Computed values

## eta-Mn3N2, ferromagnetic
HSE06 hybrid DFT results
net magnetic moment μ: 2.34 μ_B/atom

## Cu2HgPbS3Se [#9]
HSE06 hybrid DFT results
remark: doubtful: it includes the strain energy of another functional's geometry
relative energy vs. Cm ordering: 15.26 meV atom⁻¹

## SrNiGe2 [Cmcm], -1.2% biaxial strain in the (010) plane
PET-OMat-S (machine-learned potential) results
volume: 19.9 Å³/atom

## NbMo2S3Se3 [#156]
r2SCAN+D3(BJ) results
unit-cell edge length a: 3.289 angstrom
cell length c: 18.75 angstrom
crystal density: 5.842 g/cm^3
average nearest-neighbour interatomic distance: 2.467 angstrom

## Sr2Pd3CuBi4 [P-4m2], -1.6% uniaxial strain along [100]
DFT (PBEsol) results
density of electronic states g(E) within roughly 0.2 eV on either side of the Fermi level: 0.446 states/eV per atom
uniaxial tensile stress (negative in compression): -0.499 GPa

## C8H6Te2 [#14], P = 2 GPa
HSE06+D3 results
electron band mass: 1.53 m0

## ordered Hf0.75Zr0.25O2 [#115]
r2SCAN meta-GGA results
remark: doubtful
directionally averaged hole effective mass (harmonic mean): 1.251 m0

## Li2UO4 [#65]
GAM results
K0: 42 GPa

## RbLi2BrCl2 [#71], uniaxial strain ∥ [010]: -0.8%
TASK results
remark: doubtful
directionally averaged hole effective mass (harmonic mean): 1.881 m0

## orthorhombic InVO4
HSE06 hybrid DFT results
unit-cell edge length a: 5.720 angstrom
cell length b: 8.582 angstrom
cell length c: 6.661 angstrom
crystal density: 4.668 g/cm^3
average nearest-neighbour interatomic distance: 1.766 angstrom
smallest first-neighbour distance of indium: 2.135 angstrom
experimental value: a = 5.765, b = 8.542, c = 6.592 Å (on the paper's own axes); InVO4 (phase not stated): density 4.61 g/cm³ (crystalline phase)

## TbRu2CP [#63]
r2SCAN meta-GGA results
density of electronic states g(E) within roughly 0.2 eV on either side of the Fermi level: 0.417 states/eV per atom
spin polarisation near the Fermi level: -29.41 %
largest on-site spin moment: 5.859 μB

## Mo3Pt5 [#123]
HSE06 hybrid DFT results
density of electronic states g(E) within roughly 0.2 eV on either side of the Fermi level: 0.484 states/eV per atom

## RhCu4Al5 [C2/m], +1.5% biaxial strain in the (010) plane
HSE06 hybrid DFT results
computed energy gap: 0.00 eV

## CdGeI4 [C2/m]
rev-vdW-DF2 results
lowest zone-center optical phonon frequency (negative if imaginary): 37.30 1/cm

## SrPtGa2Si [#107], P = 5 GPa
r2SCAN meta-GGA results
unit-cell edge length a: 4.224 angstrom
cell length c: 10.53 angstrom
crystal density: 7.960 g/cm^3
average nearest-neighbour interatomic distance: 2.579 angstrom
smallest first-neighbour distance of silicon: 2.362 angstrom
longest center-to-vertex distance in the Si coordination polyhedron: 2.619 angstrom

## CuAgAl2S3Te [#8]
DFT (PBEsol) results
E − E(P1 order, 67% unlike pairs): 12.92 meV atom⁻¹

## Ti2FeF9 [#164]
TM results
net magnetic moment μ: 0.25 μ_B/atom

## TiSe2 [#166], P = 8 GPa
r2SCAN+D3(BJ) results
volume: 20.4 Å³/atom
experimental value: TiSe2 (P-3m1) at ambient pressure: volume 21.80 Å³/atom (diffraction)

## TiV2Cr [#71]
r2SCAN meta-GGA results
transverse sound velocity vt of the polycrystalline aggregate: 3.045 km s⁻¹
Debye temperature (elastic): 427.4 K

## PdNiPtSi2 [#26], +2.4% (100) biaxial strain
r2SCAN meta-GGA results
density of electronic states g(E) within roughly 0.2 eV on either side of the Fermi level: 0.193 states/eV per atom
energy difference ΔE with respect to the unstrained lattice: 7.864 meV atom⁻¹
mean in-plane stress σ∥ (positive = tensile): 3.985 GPa

## Fe3Co2Pt6Ni [#38], P = 1.5 GPa
PET-OMat-S (machine-learned potential) results
volume: 13.0 Å³/atom

## Ni4In2SnSb [#6], in the Cu4In2SnSb lattice
r2SCAN meta-GGA results
average nearest-neighbour interatomic distance: 2.587 angstrom
mean Ni-site bond distance (CN = 9): 2.749 angstrom

## MnGa4 [#229], +2% (110) biaxial strain
DFT-LDA results
remark: not the ground state
net magnetic moment μ: 0.06 μ_B/atom

## ε-In2S3, uniaxial strain ∥ [11-20]: +0.5%
r2SCAN meta-GGA results
directionally averaged hole effective mass (harmonic mean): 0.714 m0
energy difference ΔE with respect to the unstrained lattice: 0.139 meV atom⁻¹
uniaxial tensile stress (negative in compression): 0.418 GPa